We ran GGA-PBEsol on InAlAsN [P3m1] and found that its cell volume per atom is 18.1 Å³ per atom. When LuIn₃Al₄O₁₂ [R3] is calculated with SevenNet-l3i5 (machine-learned potential), the cell volume per atom is 10.5 Å³ per atom. When KSn₄P₃O₁₂ [R3c] is calculated with LAK, the cell volume per atom is 17.3 Å³ per atom. Experiment gives it a volume of 16.74 Å³/atom (293 K, diffraction). We ran PET-OMAD-S (machine-learned potential) on rock-salt titanium monocarbide and found that its cell volume per atom is 9.9 Å³ per atom. As measured, TiC (Fm-3m) has a volume of 10.13 Å³/atom (diffraction). We ran SevenNet-0 (machine-learned potential) on Fe3MnPtNi [P4mm] and found that its cell volume per atom is 12.1 Å³ per atom. When WMoO6 [Pm] is calculated with rVV10, the cell volume per atom is 12.9 Å³ per atom. We ran GGA-PBEsol on ordered NiGe₀.₅Si₀.₅ [Pmc2₁] and found that its cell volume per atom is 12.5 Å³ per atom. When FeCo₂Ni [I4̄m2] is calculated with PET-OMat-S (machine-learned potential), the cell volume per atom is 11.0 Å³ per atom.